LiMgPdSn-type MnFeCoGe: theory against experiment

Lattice constant a
- calculated, PBEsol: 5.645 Å
- measured: 5.76 Å (quaternary Heusler, Y type, quoted from earlier experiment)

Band gap
- calculated, PBEsol: 0.00 eV
- calculated, r²SCAN: 0.00 eV
- calculated, optB88-vdW: 0.00 eV
- calculated, the study of a magnetic slab (r2SCAN): 0.00 eV
- calculated, HSE06: 0.00 eV
- calculated, PBE: 0.00 eV
- measured: 0 eV (metallic, no gap)

Net moment
- calculated, r²SCAN: 1.01 μB/atom
- calculated, PBEsol: 1.002 μB/atom
- calculated, PBE: 1.002 μB/atom
- calculated, optB88-vdW: 1.002 μB/atom
- measured: 1.02 μB (saturation moment per atom, polycrystal, 5 K, saturation magnetisation)
- measured: 0.95 μB (saturation moment per atom, quaternary Heusler, Y type, quoted from earlier experiment)
- measured: 1.05 μB (saturation moment per atom, polycrystal, 3 K, vibrating sample magnetometry)
- measured: 1.052 μB (saturation moment per atom, 5 K, SQUID magnetometry)